DFT-r2SCAN run on LaB₆ (Pm3̄m) finished: Poisson's ratio (Hill) = 0.188, polycrystalline longitudinal sound velocity = 8.860 km/s, transverse sound velocity v_t of the polycrystalline aggregate = 5.495 km/s, Θ_D (elastic) = 830.9 K; vs experiment: Poisson's ratio 0.2, Debye temperature 491 K (single crystal, overall value for both sublattices, single-crystal X-ray diffraction)
DFT-PBE run on zinc-blende SnC finished: Poisson's ratio (Hill) = 0.220, Vickers hardness predicted by an empirical model = 12.94 GPa, polycrystalline longitudinal sound velocity = 5.999 km/s, transverse sound velocity v_t of the polycrystalline aggregate = 3.596 km/s, Θ_D (elastic) = 466.4 K
DFT-PBEsol run on B1 ScN finished: Poisson's ratio (Hill) = 0.191, polycrystalline longitudinal sound velocity = 9.978 km/s, transverse sound velocity v_t of the polycrystalline aggregate = 6.164 km/s, Θ_D (elastic) = 905.1 K; vs experiment: Debye temperature 721 K
DFT-PBE run on cubic BaSnO₃ finished: Poisson's ratio (Hill) = 0.226, polycrystalline longitudinal sound velocity = 6.041 km/s, transverse sound velocity v_t of the polycrystalline aggregate = 3.595 km/s, Θ_D (elastic) = 483.8 K; vs experiment: Poisson's ratio 0.22 (ceramic, 298 K, 95% dense, derived from measured E and G), longitudinal speed of sound 6.37 km/s (at 95% of full density, at room temperature, by ultrasonic pulse-echo, on a polycrystal), transverse speed of sound 3814 m/s, or 3.814 km/s (ceramic, 95% dense, ultrasonic pulse-echo), Debye temperature 497 K (cubic, single crystal, calorimetric)
DFT-r2SCAN run on CsSnBr₃ (Pm3̄m), on the lattice of CsSnI3 finished: Poisson's ratio (Hill) = 0.183, polycrystalline longitudinal sound velocity = 2.136 km/s, transverse sound velocity v_t of the polycrystalline aggregate = 1.331 km/s, Θ_D (elastic) = 119.6 K
DFT-PBEsol run on antifluorite Be₂C finished: Poisson's ratio (Hill) = 0.084, polycrystalline longitudinal sound velocity = 14.49 km/s, transverse sound velocity v_t of the polycrystalline aggregate = 9.764 km/s, Θ_D (elastic) = 1684 K; vs experiment: Poisson's ratio 0.1 (ceramic, 298 K, hot pressed, 92% dense, 90-96% pure)
DFT-PBEsol run on LiPd₇ (Fm3̄m) finished: Poisson's ratio (Hill) = 0.350, polycrystalline longitudinal sound velocity = 4.825 km/s, transverse sound velocity v_t of the polycrystalline aggregate = 2.319 km/s, Θ_D (elastic) = 320.4 K
DFT-r2SCAN run on B2 CsAu finished: Poisson's ratio (Hill) = 0.260, polycrystalline longitudinal sound velocity = 1.881 km/s, transverse sound velocity v_t of the polycrystalline aggregate = 1.072 km/s, Θ_D (elastic) = 104.4 K; vs experiment: Debye temperature 72 K (CsCl type, from Moessbauer data, at 1 bar, Au-197 Moessbauer)
DFT-PBE run on MgSe (F4̄3m), on the lattice of MgS finished: Poisson's ratio (Hill) = 0.442
DFT-PBEsol run on Mg3CdO4 (Pm-3m) finished: Poisson's ratio (Hill) = 0.257, polycrystalline longitudinal sound velocity = 7.472 km/s, transverse sound velocity v_t of the polycrystalline aggregate = 4.273 km/s, Θ_D (elastic) = 642.9 K
DFT-PBE run on rock-salt InN (Fm3̄m), on the lattice of ZrN finished: Poisson's ratio (Hill) = 0.274, polycrystalline longitudinal sound velocity = 6.597 km/s, transverse sound velocity v_t of the polycrystalline aggregate = 3.683 km/s, Θ_D (elastic) = 532.7 K; vs experiment: unstrained InN (P63mc): Debye temperature 660 K (298 K)
MS2 run on Ca₃GeAs (Pm3̄m) finished: Poisson's ratio (Hill) = 0.238, polycrystalline longitudinal sound velocity = 4.810 km/s, transverse sound velocity v_t of the polycrystalline aggregate = 2.818 km/s, Θ_D (elastic) = 290.8 K
DFT-r2SCAN run on rock-salt MgS (Fm-3m) finished: Poisson's ratio (Hill) = 0.210, polycrystalline longitudinal sound velocity = 7.708 km/s, transverse sound velocity v_t of the polycrystalline aggregate = 4.671 km/s, Θ_D (elastic) = 592.0 K
DFT-PBEsol run on LiH (Fm3̄m) finished: Poisson's ratio (Hill) = 0.069, polycrystalline longitudinal sound velocity = 10.75 km/s, transverse sound velocity v_t of the polycrystalline aggregate = 7.314 km/s, Θ_D (elastic) = 1193 K; vs experiment: Poisson's ratio 0.086 (polycrystal, 298 K, 6Li isotope, ultrasound), longitudinal speed of sound 10.05 km/s (polycrystal, 298 K, 7Li isotope, ultrasound), transverse speed of sound 6.83 km/s (polycrystal, 298 K, 7Li isotope, Voigt average of single-crystal constants, ultrasound), Debye temperature 1190 K (calorimetric, 7LiH, low-temperature value)
DFT-PBEsol run on InSb (F4̄3m), on the lattice of GaSb finished: Poisson's ratio (Hill) = 0.420, polycrystalline longitudinal sound velocity = 4.208 km/s, transverse sound velocity v_t of the polycrystalline aggregate = 1.560 km/s, Θ_D (elastic) = 172.6 K; vs experiment: unstrained InSb (sphalerite, F-43m): Poisson's ratio 0.27; unstrained InSb (zincblende, F-43m): Debye temperature 200 K (from elastic constants)
DFT-PBE run on Li2LaAl (Fm-3m) finished: Poisson's ratio (Hill) = 0.242, polycrystalline longitudinal sound velocity = 4.597 km/s, transverse sound velocity v_t of the polycrystalline aggregate = 2.681 km/s, Θ_D (elastic) = 319.5 K
DFT-r2SCAN run on cubic GaSb (remark: doubtful) finished: Poisson's ratio (Hill) = 0.233, Vickers hardness predicted by an empirical model = 5.251 GPa, transverse sound velocity v_t of the polycrystalline aggregate = 2.511 km/s; vs experiment: Poisson's ratio 0.31 (zincblende), hardness 450 kgf/mm² (zincblende), transverse speed of sound 2.52 km/s
DFT-PBE run on MgCNi3 (Pm-3m) finished: Poisson's ratio (Hill) = 0.353, polycrystalline longitudinal sound velocity = 6.377 km/s, transverse sound velocity v_t of the polycrystalline aggregate = 3.042 km/s, Θ_D (elastic) = 456.2 K; vs experiment: Debye temperature 284 K (calorimetric, T³ term of the low-temperature heat capacity)
DFT (LDA) run on cuprite Cu₂O finished: Poisson's ratio (Hill) = 0.488, polycrystalline longitudinal sound velocity = 4.860 km/s, transverse sound velocity v_t of the polycrystalline aggregate = 0.736 km/s, Θ_D (elastic) = 109.2 K, reciprocal of the direction-averaged inverse hole effective mass = 0.347 m_e; vs experiment: Poisson's ratio 0.454 (single crystal, ultrasonic), longitudinal speed of sound 4.5 km/s (single crystal), Debye temperature 185 K (cuprite, low-temperature limit), hole mass 0.58 m_e (cuprite)
DFT (LDA) run on RbAlO₂ (Fd3̄m) finished: Poisson's ratio (Hill) = 0.323, polycrystalline longitudinal sound velocity = 6.484 km/s, transverse sound velocity v_t of the polycrystalline aggregate = 3.315 km/s, Θ_D (elastic) = 441.1 K
DFT-r2SCAN run on cubic WO₃ finished: Poisson's ratio (Hill) = 0.274, polycrystalline longitudinal sound velocity = 7.916 km/s, transverse sound velocity v_t of the polycrystalline aggregate = 4.417 km/s, Θ_D (elastic) = 610.3 K; vs experiment: WO3 (phase not stated): Debye temperature 380 K (1 to 55 K, calorimetric, heat capacity)
PET-OMat-S (machine-learned potential) run on HfGa₄ (Im3̄m) finished: Poisson's ratio (Hill) = 0.328
DFT-PBEsol run on Cd₄TeSe₃ (P4̄3m), on the lattice of Hg4TeSe3 finished: Poisson's ratio (Hill) = 0.342, polycrystalline longitudinal sound velocity = 3.412 km/s, transverse sound velocity v_t of the polycrystalline aggregate = 1.670 km/s, Θ_D (elastic) = 179.0 K
DFT (LDA) run on antiperovskite Sc₃AlN finished: Poisson's ratio (Hill) = 0.190, polycrystalline longitudinal sound velocity = 8.372 km/s, transverse sound velocity v_t of the polycrystalline aggregate = 5.182 km/s, Θ_D (elastic) = 670.8 K
DFT-r2SCAN run on rock-salt PbTe (Fm-3m) finished: Poisson's ratio (Hill) = 0.248, polycrystalline longitudinal sound velocity = 3.137 km/s, transverse sound velocity v_t of the polycrystalline aggregate = 1.816 km/s, Θ_D (elastic) = 184.0 K; vs experiment: Poisson's ratio 0.26, longitudinal speed of sound 2900 m/s (NaCl type), transverse speed of sound 1610 m/s (300 K, ultrasonic pulse-echo), Debye temperature 125 K (cubic, single crystal)
DFT-PBEsol run on AlN (F-43m) finished: Poisson's ratio (Hill) = 0.247, Vickers hardness predicted by an empirical model = 17.65 GPa, polycrystalline longitudinal sound velocity = 10.41 km/s, transverse sound velocity v_t of the polycrystalline aggregate = 6.033 km/s, Θ_D (elastic) = 907.5 K; vs experiment: AlN (P63mc): Knoop hardness 1200 kgf/mm² (ceramic, 100 g load), longitudinal speed of sound 10800 m/s, or 10.8 km/s; AlN (hexagonal, P63mc): Poisson's ratio 0.25 (ceramic); AlN (wurtzite, P63mc): transverse speed of sound 6333 m/s, Debye temperature 950 K (0 K, calorimetric)
DFT-r2SCAN run on Si-I finished: Poisson's ratio (Hill) = 0.215, Vickers hardness predicted by an empirical model = 10.40 GPa, polycrystalline longitudinal sound velocity = 9.048 km/s, transverse sound velocity v_t of the polycrystalline aggregate = 5.452 km/s, Θ_D (elastic) = 659.9 K; vs experiment: Poisson's ratio 0.28 (cubic), Vickers hardness 12 GPa, longitudinal speed of sound 9 km/s (293 K), transverse speed of sound 5.32 km/s (298 K, quasi-isotropic), Debye temperature 647 K (diamond, 0 K)
DFT-PBE run on AlSb (F-43m) finished: Poisson's ratio (Hill) = 0.253, Vickers hardness predicted by an empirical model = 4.397 GPa, polycrystalline longitudinal sound velocity = 4.638 km/s, transverse sound velocity v_t of the polycrystalline aggregate = 2.666 km/s, Θ_D (elastic) = 283.2 K; vs experiment: Poisson's ratio 0.268 (isotropic average of measured elastic constants), Knoop hardness 4 GPa, longitudinal speed of sound 4.91 km/s, transverse speed of sound 2.84 km/s, Debye temperature 292 K
DFT-PBE run on Sc₄Al₃Ru (Im3̄m) finished: Poisson's ratio (Hill) = 0.249, polycrystalline longitudinal sound velocity = 6.450 km/s, transverse sound velocity v_t of the polycrystalline aggregate = 3.729 km/s, Θ_D (elastic) = 465.6 K
rSCAN run on NaCl-type TlBr finished: Poisson's ratio (Hill) = 0.351, polycrystalline longitudinal sound velocity = 2.108 km/s, transverse sound velocity v_t of the polycrystalline aggregate = 1.009 km/s, Θ_D (elastic) = 101.4 K; vs experiment: TlBr (CsCl type, Pm-3m): longitudinal speed of sound 2.139 km/s (single crystal, 300 K, Hill average of single-crystal constants, ultrasonic pulse), transverse speed of sound 1.096 km/s (single crystal, 298 K, Hill average of single-crystal constants, ultrasonic pulse); TlBr (Pm-3m): Poisson's ratio 0.33, Debye temperature 114 K (from elastic constants)
AM05 run on cubic HfO₂ finished: Poisson's ratio (Hill) = 0.305, polycrystalline longitudinal sound velocity = 6.178 km/s, transverse sound velocity v_t of the polycrystalline aggregate = 3.274 km/s, Θ_D (elastic) = 495.5 K; vs experiment: HfO2 (P21/c): Debye temperature 484 K (polycrystal, from elastic constants, from sonic-resonance elastic moduli); HfO2 (phase not stated): Poisson's ratio 0.25 (bulk value)
optB88-vdW run on CsRbSnCl₆ (F4̄3m) finished: Poisson's ratio (Hill) = 0.289, polycrystalline longitudinal sound velocity = 2.869 km/s, transverse sound velocity v_t of the polycrystalline aggregate = 1.562 km/s, Θ_D (elastic) = 167.7 K